At the DFT-r2SCAN level, CoMnGaCrN$_4$ (space group #7) shows a max. atomic moment of 3.47 Bohr magnetons, a spontaneous magnetization of 0.39 T, a magnitude of the spin polarisation of the Fermi-level density of states of 100 % and a min(E$_{non}$-FM) − E$_{FM}$ of -198 meV per magnetic atom. At the DFT-HSE06 level, the barium zirconium titanium oxide Ba$_2$ZrTiO$_6$ (space group #225) shows a computed band gap E$_g$ of 3.87 eV. When Ba2ZrTiO6 (alloy, Pm-3m) is measured, the band gap is 3.3 eV (diffuse reflectance). According to DFT-r2SCAN, Ru3O8 (space group P21/c) has a shear modulus of elasticity of 100 GPa and an elastic modulus (E) of 242 GPa. At the DFT-r2SCAN level, the Pt-Cu-In compound Pt$_3$CuIn$_2$ (space group #191) shows a net magnetization of 0.00 μB per atom. At the DFT-r2SCAN level, the copper palladium fluoride CuPd$_2$F$_6$ (space group #14) shows a max. atomic moment of 1.34 Bohr magnetons, a spontaneous magnetization of 0.00 T and a min(E$_{non}$-FM) − E$_{FM}$ of -77 meV per magnetic atom. At the DFT-r2SCAN level, a (108) slab of Mn-Ga compound Mn$_2$Ga$_3$ (space group #123) (remark: perhaps lowered by a distortion) shows a surface energy per unit area of 1.28 J/m2. According to DFT-HSE06, the vanadium molybdenum oxide V$_2$MoO$_8$ (space group #11) has a computed lowest direct bandgap of 3.33 eV. At the r²SCAN+rVV10 level, BaBiS$_2$F (space group #129) shows a formation energy from the elements of -2.00 eV atom⁻¹. At the DFT-r2SCAN level, the Tb-V-Fe compound TbV$_4$Fe$_8$ (space group #139) shows a formation energy from the elements of -0.04 eV atom⁻¹. At the r²SCAN+rVV10 level, a (011) slab of cadmium(II) telluride (CdTe) (space group #62) shows a surface energy per unit area of 0.31 J/m2. At the DFT-r2SCAN level, Fe3C-type Pd$_3$Si shows a net magnetization of 0.00 μB per atom. At the DFT-HSE06 level, the calcium magnesium telluride CaMgTe$_2$ (space group #156) shows a computed lowest direct bandgap of 2.50 eV. According to DFT-r2SCAN, a (107) slab of Mn-Pt-Al compound Mn$_2$Pt$_2$Al (space group #139) has a work function of 4.29 eV. According to r²SCAN+rVV10, In$_3$SbS$_4$ (space group #166) has a volumetric mass density of 5.17 g/cm³, an energy relative to the most stable decomposition products of 218 meV/atom, a cohesion energy of 3.33 eV atom⁻¹ and a DOS at E$_F$ of 0.03 per eV per atom. At the r²SCAN+U level, the barium strontium titanium fluoride BaSrTiF$_6$ (space group #129) shows a formation energy from the elements of -3.78 eV atom⁻¹. At the PBEsol+DMFT at 600 K with a fixed double counting, paramagnetic level, the Cr-Pd-Al compound CrPdAl$_3$ (space group #156) (double counting: fixed, kelvin: 600) shows a DMFT gap in the paramagnetic phase of 0.0 eV, a largest screened local moment along one axis from paramagnetic DMFT of 3.30 Bohr magnetons and a largest equal-time local moment along one axis in DMFT of 3.58 Bohr magnetons.